Ge$_{6}$Mg$_{5}$Pr$_{4}$ (Cmc2$_{1}$) by r²SCAN => volume 23.9 Å³ per atom
CdS$_{4}$Tm$_{2}$ thiospinel by r²SCAN => volume 24.5 Å³ per atom
Cl$_{9}$CsSb$_{2}$Tl$_{2}$ (P$\bar{3}$m1) by r2SCAN+rVV10 => volume 30.4 Å³ per atom
rock-salt manganese telluride by r2SCAN+rVV10 => volume 24.3 Å³ per atom [experiment: volume = 26.73 Å³/atom (diffraction)]
CuGa$_{2}$LaNi (P4/nmm) by r²SCAN => volume 17.8 Å³ per atom
AuClHRb$_{3}$ (P2$_{1}$/m) by r2SCAN+rVV10 => volume 34.1 Å³ per atom
ScMg4Ga5 (P4/mmm) by r²SCAN => volume 18.5 Å³ per atom
Ag$_{2}$Ca$_{8}$Ni (C2/m) by r²SCAN => volume 33.6 Å³ per atom
Bi$_{4}$CaMg$_{5}$ (P$\bar{3}$m1) by r2SCAN+rVV10 => volume 28.6 Å³ per atom
Cs$_{4}$H$_{2}$S (I$\bar{4}$2d) by r2SCAN+rVV10 => volume 34.7 Å³ per atom
Y4Rh3Zn (P4/mmm) by r²SCAN => volume 20.6 Å³ per atom
CaFe$_{4}$Sb$_{12}$ (Im$\bar{3}$) by r²SCAN => volume 22.9 Å³ per atom
Lu$_{2}$O$_{4}$Zn (Fd$\bar{3}$m) by r²SCAN => volume 13.4 Å³ per atom
Br$_{4}$O$_{12}$Sr$_{6}$Te$_{4}$ (C2/m) by r²SCAN => volume 20.0 Å³ per atom
TaCoSi (Pnma) by r²SCAN => volume 13.0 Å³ per atom
Ca2N2F (C2/c) by r²SCAN => volume 14.8 Å³ per atom